## orthorhombic barium silicide, uniaxial strain ε = -3% along [010]
CAM-B3LYP results
calculated direct gap E<sub>g</sub>,dir: 4.289 eV
measured: BaSi2 (Pnma): smallest direct gap 1.39 eV (film, 500 nm, 295 K, direct absorption edge from photocurrent spectrum)

## Al<sub>2</sub>Se<sub>5</sub> [C2/m], uniaxial strain ε = -1% along [010]
r2SCAN+D3(BJ) results
average volume per atom: 24.8 Å3/atom

## PbSi<sub>3</sub> [P-6m2]
GGA-PBEsol results
softest optical mode frequency at q = 0 (negative if unstable): 31.47 cm^-1

## In<sub>2</sub>AlAs<sub>3</sub> [C222<sub>1</sub>]
PET-OMat-S (machine-learned potential) results
average volume per atom: 27.4 Å3/atom